With HSE06, we obtain for rubidium fluoride (R3m, No. 160) a theoretical E$_{g}$^dir of 7.76 eV. In experiments on RbF (Fm-3m), the optical gap is 9.5 eV (lowest absorption peak).

With PBEsol+DMFT at 600 K, paramagnetic, we obtain for Ac2MnTcO6 (Fm-3m) (double counting: following, kelvin: 600) a paramagnetic DFT+DMFT gap of 2.0 eV, a largest persistent on-site moment along one axis in the paramagnetic DMFT solution of 4.7 Bohr magnetons and a largest instantaneous local magnetic moment along one axis from DMFT of 4.76 Bohr magnetons.

With r2SCAN+rVV10, we obtain for cadmium orthosilicate (Fddd, No. 70) a volume of 12.4 Å³ per atom.

Calculations on TiMn (Pm$\bar{3}$m, No. 221) with r2SCAN yield a crystallographic density D$_{x}$ of 6.16 g/cm³, a decomposition energy ΔE$_{d}$ (compound minus competing phases) of -27 meV per atom, a cohesive energy of 4.08 eV atom⁻¹ and a density of states at the Fermi energy of 0.89 per eV per atom.